According to r2SCAN, triclinic CoCsP3O9 in P1 has a largest spin moment on one atom of 2.750 μB.
At the PBE+U level, monoclinic CoNa3P2O8 in C2/c shows a largest spin moment on one atom of 3.130 μB.
At the PBEsol level, monoclinic CoMn4Li7O12 in C2 (remark: not the ground state) shows a largest spin moment on one atom of 3.452 μB.
At the PBE+U level, cubic FeTlK2F6 in Fm-3m shows a largest spin moment on one atom of 4.400 μB.
According to PBE, rhombohedral MnCsCl3 in R-3m (-1.5% uniaxial deformation along [1-100]) (remark: not the ground state) has a largest spin moment on one atom of 4.822 μB.
According to PBE, orthorhombic Ni2MgP in Pnma has a largest spin moment on one atom of 0.000 μB.
At the LDA level, monoclinic Mn2CuAsSe4 in Cm (+2% biaxial strain parallel to (001)) shows a largest spin moment on one atom of 4.322 μB.
In experiments on unstrained MnPS3 (C2/m), the ordered moment is 4.43 μB (for Mn, by neutron diffraction). At the r²SCAN+rVV10 level, MnPS3 in C2/m (+1.5% uniaxial strain along [010]) shows a largest spin moment on one atom of 4.382 μB, an energy relative to the unstrained cell of 1.367 meV/atom and a uniaxial stress, positive in tension of 1.452 GPa.
At the HSE06 level, LiNbO3-type InFeO3 in R3c (remark: not the ground state) shows a largest spin moment on one atom of 4.237 μB.
In experiments on MnSO4 (Cmcm), the ordered moment is 4.8 μB (for Mn, 4.2 K, neutron powder diffraction). According to PBEsol, α-MnSO4 (FM) has a largest spin moment on one atom of 4.093 μB.
According to PBE+U, monoclinic Fe2KCs2O4 in Cc has a largest spin moment on one atom of 4.190 μB.
At the PBE level, orthorhombic NiMgGe in Pnma shows a largest spin moment on one atom of 0.000 μB.
According to PBEsol, a sheet of MnCl2 (remark: not the ground state) has a largest spin moment on one atom of 4.335 μB.
At the LDA level, a 2D sheet of CrSiTe3 shows a largest spin moment on one atom of 3.434 μB.
At the HSE06 level, tetragonal MoHfN2F2 in P-4m2 (with the lattice vectors of HfZrN2F2) shows a largest spin moment on one atom of 1.821 μB.
Measurements on unstrained NiO (rhombohedral, R-3m) find an ordered moment of 2 μB (for Ni, neutron diffraction). At the PBEsol level, rhombohedral NiO in R-3m (+1.2% uniaxial deformation along [0001]) shows a largest spin moment on one atom of 1.264 μB, an energy relative to the unstrained cell of 0.531 meV/atom and a uniaxial stress, positive in tension of 1.798 GPa.
When unstrained NiCl2 (R-3m) is measured, the ordered moment is 2.11 μB (for Ni). At the r²SCAN+rVV10 level, CdCl2-type NiCl2 in R-3m (-2% biaxial strain in the (0001) plane) shows a largest spin moment on one atom of 1.553 μB, an energy relative to the unstrained cell of 7.248 meV/atom and a mean in-plane stress, positive in tension of -2.808 GPa.
According to PBE+U, orthorhombic Ta5CrK2O15 in Cmmm has a largest spin moment on one atom of 3.220 μB.
At the PBE level, Lu3Ni11C4 in P6/mmm shows a largest spin moment on one atom of 0.000 μB.
According to r2SCAN, Sr2NiTeO6 in I4/m (+0.5% uniaxial strain along [001]) (remark: not the ground state) has a largest spin moment on one atom of 1.667 μB.
At the r²SCAN+rVV10 level, orthorhombic Cr2OSI2 in Pmm2 (under 1 GPa) shows a largest spin moment on one atom of 3.097 μB.
According to LDA, hexagonal Mn2SeTe in P-6m2 (under biaxial strain of +1% in the (11-20) plane, other dimensions fixed) has a largest spin moment on one atom of 4.200 μB, an energy relative to the unstrained cell of 1.713 meV/atom and a mean in-plane stress, positive in tension of 1.468 GPa.
As measured, Sn2Co3S2 (R-3m) has an ordered moment of 0.28 μB (rhombohedral shandite, single crystal, for Co, 8 K, elastic neutron scattering). According to HSE06, rhombohedral Sn2Co3S2 in R-3m has a largest spin moment on one atom of 0.517 μB.
In the lab, CrS (C2/c) shows an ordered moment of 3.4 μB (for Cr, 77 K). According to HSE06, hexagonal CrS in P6_3/mmc has a largest spin moment on one atom of 3.102 μB.